Calculated properties

Calculations on zinc silicon nitride (ZnSiN$_{2}$) [No. 160] (-1.5% (10$\bar{1}$0) biaxial strain) with ωB97X yield a calculated smallest direct gap of 7.319 eV. With GGA-PBEsol, we obtain for CdMg3TeSSe2 [Amm2] a harmonic average of the effective mass of holes over crystal directions of 0.336 m_e. With EAM (force field), we obtain for ZrAu3 [P63/mmc] a bulk modulus B of 138 GPa. With HSE06, we obtain for intermetallic Zr$_{3}$RuPd$_{2}$Al$_{3}$ [No. 189] an average DOS within approximately ±0.2 eV of the Fermi level of 0.489 states/eV per atom. Calculations on intermetallic NiCo$_{4}$Pd [No. 10] with optB88-vdW (remark: doubtful: it includes the strain energy of another functional's geometry) yield an E$_{f}$ of 0.0 eV atom⁻¹. Calculations on In$_{2}$LiSbTe$_{2}$ [No. 119] with PET-OMAD-S (machine-learned potential) yield a Hill shear modulus of 13.83 GPa, a Hill Young's modulus E$_{H}$ of 35.65 GPa, an elastic stiffness coefficient c$_{11}$ of 54.76 GPa, an elastic stiffness coefficient c$_{12}$ of 11.58 GPa, an elastic stiffness coefficient c$_{13}$ of 20.90 GPa and an elastic stiffness coefficient c$_{33}$ of 37.60 GPa. With WC, we obtain for EuCo2Ge2 [I4/mmm] a magnetic moment of 1.4 μB per atom. Calculations on intermetallic MoCo [No. 123] (+1% (001) biaxial strain) with r²SCAN yield a lattice strain perpendicular to the (001) planes of -0.841 %. With r2SCAN+rVV10, we obtain for MgFeF6 [R-3] (+1.6% biaxial strain in the (0001) plane) an average DOS within approximately ±0.2 eV of the Fermi level of 0.624 states/eV per atom, a spin polarization near the Fermi level of 100 %, a maximum atom-resolved spin moment of 3.389 μB, a strain energy of 0.562 meV/atom and a half-trace of the in-plane stress tensor (compression negative) of 0.583 GPa. With GGA-PBEsol, we obtain for the manganese platinum fluoride MnPtF$_{6}$ [No. 148] (uniaxial [11$\bar{2}$0] strain of +3%) a volume per atom of 14 Å3/atom. In the lab, unstrained MnPtF6 (R-3) shows a volume of 13.30 Å³/atom (diffraction). Calculations on K2PbHfTe4 [No. 10] with HSE06 yield a calculated electronic band gap of 0.9 eV. Calculations on PdPtNi2GeSi [P4mm] with MACE-MPA-0 (machine-learned potential) yield a lowest zone-center optical phonon frequency (negative if imaginary) of 84.15 cm^-1. Calculations on Al6C3Te2S [C2] with PET-OMat-S (machine-learned potential) yield a Hill shear modulus of 52.12 GPa, a Hill Young's modulus E$_{H}$ of 131.2 GPa, a maximum zone-centre phonon frequency ω$_{max}$ of the modelled cell of 639.0 cm^-1, an energy of mixing ΔE$_{mix}$ (reference states: Al$_{2}$CS and Al$_{2}$CTe, both in space group P$\bar{4}$m2) of 29.75 meV/atom, a ν$_{H}$ of 0.259 and an isotropic aggregate V$_{P}$ of 6.523 km s⁻¹. Calculations on CmNi$_{2}$ [No. 227] with GGA-PBEsol yield a magnetic moment of 0.0 μB per atom. Calculations on YTlSSe [P-6m2] (-3.6% uniaxial strain along [0001], other dimensions held) with LC-ωPBE (remark: without LO-TO splitting) yield an ω$_{max}$(Γ) of 313 cm^-1. With r2SCAN+rVV10, we obtain for intermetallic Sr$_{2}$IrRhIn$_{4}$ [No. 38] an E$_{f}$ of -0.6 eV atom⁻¹.